Computed values

When TiNbCu (P4/nmm, no. 129) is calculated with r2SCAN, the elongation of the equilibrium shape is 1.01, the flatness of the equilibrium shape is 1, the share of the equilibrium shape on its main form of face is 37 %, the mean surface energy of the equilibrium shape is 2.14 J/m², the formation energy of a 5 nm particle is 0.183 eV per atom and the sphericity of the equilibrium shape is 0.96.

We ran r2SCAN on ZrFeAl (Imma, no. 74) and found that its largest atomic moment is 2.45 μB, its magnetisation is 0.34 T, its size of the spin polarisation at Fermi level is 1 % and its lead of parallel spins over the best other order is 54 meV per magnetic atom.

We ran r2SCAN on Tm<sub>2</sub>GaTe (Cmcm, no. 63) (remark: 4f levels left out) and found that its computed band gap is 0.00 eV.

When Ba<sub>24</sub>RhV<sub>7</sub>O<sub>40</sub> (I-4m2, no. 119) is calculated with r²SCAN+U, the density is 5.78 g/cm³.

We ran r2SCAN on RbSr(CO3)F (P-6m2) and found that its net magnetic moment is 0.00 μB per atom.

We ran the study of adsorption in HSE06 (starting from r²SCAN's structures) on the MgCN<sub>2</sub> (11-20) surface (R-3m, no. 166) (slab: large) and found that its adsorption energy of H by HSE06 is 1.53 eV.

We ran r²SCAN+rVV10 on the (310) surface of PtPb2 (I4/mcm) and found that its work function is 4.04 eV.

We ran r2SCAN on Pr<sub>2</sub>Ir<sub>3</sub>Ge<sub>5</sub> (Ibam, no. 72) and found that its formation energy is -0.81 eV per atom.

We ran PBE0 on Ba<sub>15</sub>MnO<sub>4</sub>F<sub>24</sub> (Cm, no. 8) and found that its volume is 21.0 Å³ per atom.

We ran HSE06 on SnVO<sub>4</sub> (Cmmm, no. 65) and found that its formation energy is -2.10 eV per atom.

We ran PET-MAD, by classical dynamics at 300 K on ZrTi<sub>4</sub>N<sub>6</sub> (Cmcm, no. 63) (temperature: 1600) and found that its linear thermal expansion at 300 K in dynamics under a universal potential is 9.3 10⁻⁶/K.

When ReAs<sub>4</sub> (P-1, no. 2) is calculated with HSE06, the computed least direct gap is 0.58 eV and the computed band gap with spin-orbit coupling is 0.18 eV.

When Ti2SnSi3 (C2221) is calculated with r2SCAN, the formation energy is -0.33 eV per atom.

When La<sub>36</sub>Mo<sub>5</sub>O<sub>66</sub>(SO<sub>6</sub>) (P-1, no. 2) is calculated with r2SCAN, the volume is 15.9 Å³ per atom.

We ran r²SCAN+U on Y<sub>7</sub>HgMn<sub>8</sub>Te<sub>8</sub>O<sub>48</sub> (P1, no. 1) and found that its volume is 12.4 Å³ per atom.

We ran r²SCAN+rVV10 on BaHCl<sub>3</sub> (P2<sub>1</sub>/c, no. 14) and found that its net magnetic moment is 0.00 μB per atom.

We ran r2SCAN on LiMgVO<sub>4</sub> (Cmcm, no. 63) and found that its volume is 10.7 Å³ per atom. In the lab, it shows a volume of 10.80 Å³/atom (293 K, diffraction).

We ran r2SCAN on the SrZn<sub>3</sub>Ga (112) surface (I-4m2, no. 119) and found that its work function is 3.44 eV.

We ran r²SCANh on CuMg<sub>14</sub>AlO<sub>16</sub> (Pmmm, no. 47) and found that its computed band gap is 2.29 eV.

We ran HSE06 on Cd<sub>2</sub>Si(P<sub>2</sub>O<sub>7</sub>)<sub>2</sub> (C2/c, no. 15) and found that its computed least direct gap is 6.26 eV and its computed band gap with spin-orbit coupling is 6.19 eV.

We ran r²SCAN+rVV10 on GaSnS<sub>3</sub> (P-31m, no. 162) and found that its volume is 22.5 Å³ per atom.

When the AgMg<sub>2</sub>AlS<sub>4</sub> (230) surface (Pmn2<sub>1</sub>, no. 31) is calculated with r2SCAN, the surface energy is 0.55 J/m².

When the MgZrO<sub>3</sub> (10-14) surface (R-3, no. 148) is calculated with r2SCAN, the surface energy is 1.12 J/m².

We ran r2SCAN on the (120) surface of Li4Mn3Fe3Nb2O16 (P1) and found that its adsorption energy of whole CH4 in r2SCAN is -0.15 eV.

When SiP2O7 (P63/m) is calculated with r²SCAN+rVV10, the density is 2.94 g/cm³, the energy above competing phases is 13 meV/atom and the cohesive energy is 5.70 eV/atom. As measured, SiP2O7 (AIII, monoclinic, P21/c) has a density of 3.046 g/cm³ (single crystal, X-ray density, X-ray diffraction).

We ran r²SCAN+rVV10 on Pr<sub>3</sub>Si<sub>2</sub>O<sub>7</sub>Cl<sub>3</sub> (P2<sub>1</sub>, no. 4) and found that its formation energy is -3.31 eV per atom.

We ran r²SCAN+U on a Cl interstitial in Ca<sub>2</sub>Nd<sub>2</sub>FeNb<sub>3</sub>O<sub>14</sub> (P2/c, no. 13) (remark: 4f moments left out) and found that its volume that one added Cl atom takes up is 22.0 Å³ and its change of the cell's net moment with one Cl atom added is 1 μB.

When the (20-23) surface of CaZnSn (P63mc) is calculated with r2SCAN, the surface energy is 0.91 J/m².

We ran r²SCAN+rVV10 on NdGaSi (I4<sub>1</sub>md, no. 109) (remark: 4f moments left out) and found that its net magnetic moment is 0.00 μB per atom. As measured, NdGaSi (tetragonal alpha-ThSi2 type, Ga/Si disordered, I41/amd) has a saturation moment per atom of 0.9667 μB (single crystal, 2 K, VSM magnetisation).

We ran MS2 on Sc<sub>17</sub>Ru<sub>9</sub>Hg<sub>9</sub> (P4mm, no. 99) and found that its formation energy is -0.54 eV per atom.

When HgSb<sub>2</sub>O<sub>6</sub> (P-31m, no. 162) is calculated with r2SCAN, the density is 7.48 g/cm³, the energy above competing phases is -12 meV/atom and the cohesive energy is 3.76 eV/atom.

When the LuBi<sub>17</sub>In<sub>6</sub>O<sub>36</sub> (2-10) surface (P1, no. 1) is calculated with r2SCAN, the surface energy is 0.37 J/m².